DFT results

DFT-r2SCAN predicts that SrCdAs₂O₇ (P1̄, no. 2) has a ΔHf of -1.87 eV per atom.
r²SCAN+rVV10 gives the (001) surface of TiV₂C (I4/mmm, no. 139) a surface energy γ of 2.31 J m-2.
PBEsol barriers and modes in the five-frequency model gives Sb impurity in Cu at 365 °C and −1.5 GPa (remark: positive pressure is hydrostatic tension) a solute diffusion coefficient as log₁₀ D (D in cm²/s) of -16.18.
G0W0 with spin-orbit coupling gives CdZn₄Cl₁₀ (R3̄m, no. 166) a calculated energy band gap of 6.31 eV.
rev-vdW-DF2 predicts that Ag₂PdTiO₆ (C2/m, no. 12) has a calculated energy band gap of 0.37 eV.
DFT-HSE06 predicts that LiZnAlF₆ (P2, no. 3) has a calculated energy band gap of 7.96 eV.
Our DFT code (PBEsol) predicts that GaN: GaN with 2 Ga and 1 Mg added, in charge state +2, structure a20384 has an energy referenced to the starting point of 1.00 eV.
r²SCAN+rVV10 gives LaIr3B2 (P6/mmm) a ΔHf of -0.70 eV per atom.
Our DFT code (PBEsol) predicts that SiC: 4H-SiC with 2 C and 1 O added, and 1 Si removed, structure badfee has an energy referenced to the starting point of -2.59 eV.
DFT-r2SCAN gives rhombohedral BaTiO3 (R3m) a net spin moment of 0.00 μ_B/atom.
DFT-HSE06 gives MgCN₂ (R3̄m, no. 166) a calculated Eg (direct) of 5.92 eV.
r²SCAN+D4 gives the (001) surface of Hf₂N₂ICl (P2₁/m, no. 11) a surface energy γ of 0.08 J m-2.
DFT-r2SCAN predicts that Sr₄PdO₆ (R3̄c, no. 167) has a net spin moment of 0.00 μ_B/atom.
r²SCAN+rVV10 predicts that the (001) surface of SrCCl (C2/m, no. 12) has an ionisation energy of 6.79 eV.
VASP (PBEsol with hybrid band edges) predicts that 4H-SiC with aluminum and germanium doping concentrations of 10^17.5 and 10^20.7 cm⁻³, respectively, annealed at 1200 °C after growth at 1800 °C with an anion share of 0.5 and a hydrogen pressure of 10^−1 bar (remark: hydrogen from H2 or its compound with the anion, whichever gives it the lower chemical potential; in holes, at the solubility limit) has a log10 of the doping limit per cubic centimeter of 17.70.
DFT-HSE06 predicts that double perovskite Pb₂MgTeO₆ (R3̄, no. 148) has a calculated Eg (direct) of 4.34 eV.
DFT-r2SCAN predicts that Li₂MgO₂ (P3̄m1, no. 164) has a calculated energy band gap of 5.90 eV.
an optimally tuned hybrid (PBE-based) gives MgZnO₂ (P4/mmm, no. 123) a tuned short-range exact-exchange admixture of 30.6 % and a Wannier spread Ω of the orbital used for tuning of 0.88 Å².
r²SCAN+rVV10 predicts that the (010) surface of TlCl3 (Cmcm) has an ionisation energy of 8.05 eV.
DD-r²SCANH gives AlSiS3 (R-3) a calculated energy band gap of 3.94 eV.
DFT-HSE06 gives alpha-GeSe a calculated energy band gap of 0.37 eV. Measurements on GeSe (Pnma) find a band gap of 1.2 eV (optical).
DFT-PBE gives Ba₂Ir (P4₂/mnm, no. 136) a volume per atom of 41.1 Å³/atom.
a learned potential, on a structure that the potential relaxed and DFT didn't predicts that Pt₄Ge₃P (Pm, no. 6) has a MLIP-relaxed volume (no DFT relaxation) of 15.83 Å³/atom, a MLFF formation energy E_form of the MLFF-optimised structure without DFT re-optimisation of -0.391 eV per atom and a MLP-predicted formation energy with respect to competing phases for a structure relaxed by the MLP only, without DFT of 120 meV per atom.
r²SCAN+U gives NaNi₃O₆ (C2/m, no. 12) a D_calc of 4.27 g/cm3.